DFT results

Crystal	Symmetry	Case	Method	Remark	Electron affinity [eV]	measured
WMoS3O	-	sheet	revPBE	doubtful	4.4	-
GaIn3SSe3	-	2D sheet	optB86b-vdW	-	4.7	-
ordered Zr0.75Ti0.25Se2	No. 25	2D sheet, 1 monolayer	PBE+D3(BJ)	doubtful	5.3	-
BiSbSeTe2	-	sheet	SCAN	doubtful	5.0	-
ZrSn2Se6	-	sheet	DFT-PBE	-	5.5	-
tiemannite (HgSe)	-	(110)-oriented surface, 6.7 Å thick film	DFT-PBEsol	-	4.8	-
(10-10) InN3Sc2 surface	No. 164	11.2 Å thick film	DFT-r2SCAN	-	3.3	-
(10-10) wurtzite AlAs surface	-	13.9 Å thick film	DFT (LDA)	-	4.1	AlAs (F-43m): electron affinity 3.5 eV (approximate value)
AgCuS	Pnma	(010) surface, 5.9 Å film	DFT-PBEsol	-	4.0	-
Pb3S2Se	P-3m1	(10-10) surface, 11.0 Å film	DFT-PBEsol	-	4.1	-
(100) BrCl4Cs2ITi surface	No. 107	14.8 Å thick film	DFT-PBE	-	4.8	-
(110) BeO2Zn surface	No. 122	6.1 Å thick film	DFT (LDA)	-	3.9	-
(001) O2Ti surface	No. 62	4.5 Å thick film	WC	-	4.0	O2Ti (phase not stated): electron affinity 4.1 eV (from conduction band minimum versus vacuum)
(111) vacancy-ordered double perovskite Br6Cs2Sn surface	-	12.5 Å thick film	DFT-r2SCAN	-	4.5	-
(0001) ordered Si0.5Sn0.5 surface	No. 187	H-passivated thin film, t = 14.1 Å	r²SCAN+rVV10	-	4.1	-
CdCl2-type Br2Cd	-	2D sheet, 1 monolayer	HSEsol	-	3.6	-
SnBiSbTe4	R-3m	sheet, 2 layers	r²SCAN+rVV10	-	4.3	-
(010) GeSc2SeTe3 surface	No. 44	8.7 Å thick film	DFT-HSE06	-	3.8	-
GaSe	No. 187	2D sheet, 2L	HSE06@PBE	-	3.6	GaSe (phase not stated): electron affinity 3.35 eV
α-PtO2	P-3m1	sheet, 3 layers	WC	-	5.8	-
matlockite (PbFCl)	P4/nmm	(100) surface, 10.2 Å film	DFT-HSE06	-	2.4	-
Zn4SSeTe2	P3m1	(11-20) surface, 4.1 Å film	DFT-PBEsol	-	3.0	-
monoclinic InGaO3	C2/m	(100) surface, 19.1 Å film	PBE+D3(BJ)	-	5.0	-
3C-SiC	F-43m	(110) surface, 6.2 Å film, hydrogen-capped	HSE06@PBE	-	2.3	-
NiO2	-	neutral O vacancy in a sheet, -1.5% in-plane biaxial strain, 36-atom supercell	PBEsol+U	doubtful	7.2	-
antifluorite Li2Se	Fm-3m	(110) surface, 12.8 Å film	RPBE	-	1.5	-
wurtzite ZnO	P63mc	(10-10) surface, 11.2 Å film	DFT-r2SCAN	-	4.6	electron affinity 4.6 eV ((10-10) face)
Hf3SSe5	No. 146	2D sheet, 2L	HSE06@PBE	-	4.6	-
(110) NaCl-type SeSn surface	-	8.4 Å thick film	DFT (LDA)	-	4.2	SeSn (orthorhombic (GeS-type, Pnma)): electron affinity 4.03 eV ((100) face, photoemission plus optical absorption)
(010) NbO4Y surface	No. 13	10.8 Å thick film	DFT-r2SCAN	-	3.7	-
(100) β-Ga2O3 surface	No. 12	6.1 Å thick film	HSE06@PBE	-	4.7	electron affinity 4 eV (single crystal, (100) face, photoemission spectroscopy)
(010) O4SiTi surface	No. 65	6.3 Å thick film	DFT-PBEsol	-	6.3	-